First-principles data

Calculations on WMoN (I41md) (under uniaxial strain of -2% in the [110] direction) with PBEsol yield a volume of 12 Å³ per atom.
Calculations on In3CuS3Te2 (P-62m) with PBE yield a lowest optical phonon at the zone centre (negative if imaginary) of -63.89 cm⁻¹.
Calculations on Cs2TlGaCl6 (Fm-3m) with SevenNet-0 (machine-learned potential) yield a volume of 33 Å³ per atom.
Calculations on cubic perovskite CsCdF3 (Pm-3m) (-2% isotropic strain within the (001) plane) with PBEsol yield a volume of 17 Å³ per atom.
With PBE, we obtain for GeSb2SeTe3 (Imm2) a volume of 32 Å³ per atom.
Calculations on GaAl3P2Sb2 (P-4m2) (+2% biaxial strain in the (001) plane) with PBE0 yield a theoretical band gap of 2.1 eV.
With PET-OMAD-S (machine-learned potential), we obtain for scheelite-type LuVO4 (I41/a) a volume of 11 Å³ per atom. As measured, LuVO4 (I41/amd) has a volume of 12.80 Å³/atom (298 K, diffraction).
Calculations on NbWMoC3 (P3m1) with PBEsol yield a volume of 11 Å³ per atom.